We ran PBEsol on V$_8$Zn (I4/mmm, tetragonal) (-0.5% [100] uniaxial strain) and found that its volume is 13.0 Å³ per atom.
We ran PBEsol on Ti$_3$V$_3$CN$_5$ (P3m1, trigonal) and found that its volume is 9.0 Å³ per atom.
When TiO$_3$ (Cmcm, orthorhombic) is calculated with r²SCAN+D3(BJ), the volume is 10.2 Å³ per atom.
When CsCl-type RhIn (Pm$\bar{3}$m, cubic) (+1% [111] uniaxial strain) is calculated with r²SCAN, the volume is 16.6 Å³ per atom. When unstrained RhIn (Pm-3m) is measured, the volume is 16.32 Å³/atom (diffraction).
We ran PBEsol on Ba$_2$SrIrS$_6$ (Fm$\bar{3}$m, cubic) and found that its volume is 25.3 Å³ per atom.
We ran HSE06 on tetragonal yttrium disilicide and found that its volume is 19.1 Å³ per atom. In the lab, YSi2 (P6/mmm) shows a volume of 17.71 Å³/atom (diffraction).
We ran HSE06 on CsAgAu$_2$Se$_2$ (C2/m, monoclinic) (biaxial ε$_∥$ = -0.8%, (001) plane) and found that its volume is 34.8 Å³ per atom.
We ran PET-OMat-S (machine-learned potential) on Ti$_2$IrPtNi$_2$Zn$_2$ (P$\bar{4}$m2, tetragonal) and found that its volume is 13.9 Å³ per atom.